Calculated properties

compound & symmetry & system & observed & theory & atomic volume [Å3/atom] \\
\hline
tetragonal As3 Ga2 In3 Sb2 & I4̄m2 & -2.4% [100] uniaxial strain & - & DFT-PBEsol & 28 \\
monoclinic Co1 Fe1 Ni1 Pt1 & P2/m & - & - & DFT-PBEsol & 12 \\
orthorhombic P3 S1 Sc4 & Cmmm & - & - & DFT-PBEsol & 18 \\
body-centered cubic W & - & -1.5% [111] uniaxial strain & unstrained W (Im-3m): volume 15.85 Å³/atom (diffraction) & WC & 16 \\
AgMnTiS4 & Imma & -1.5% biaxial strain in the (001) plane & - & DFT-PBEsol & 18 \\
cubic Ga2 Ir1 & Fm3̄m & - & Ga2 Ir1 (Cmcm): volume 15.32 Å³/atom (diffraction) & DFT-r2SCAN & 17 \\
tetragonal Pb4 S1 Sb2 & I4/mmm & - & - & DFT-r2SCAN & 34 \\
orthorhombic Ge2 S1 Se1 & Pmn2₁ & biaxial ε_∥ = +1.6%, (010) plane & - & rev-vdW-DF2 & 23 \\
orthorhombic Cd1 Se2 Zn1 & Amm2 & - & - & r²SCAN+D3(BJ) & 22 \\
Hf4Si2CO & P-3m1 & - & - & optB86b-vdW & 15 \\
rhombohedral Ga1 In3 P4 & R3̄m & under an applied pressure of 6 GPa & - & BEEF-vdW & 19 \\
trigonal F6 Ge1 Mg1 & P3̄1c & - & - & DFT-r2SCAN & 11 \\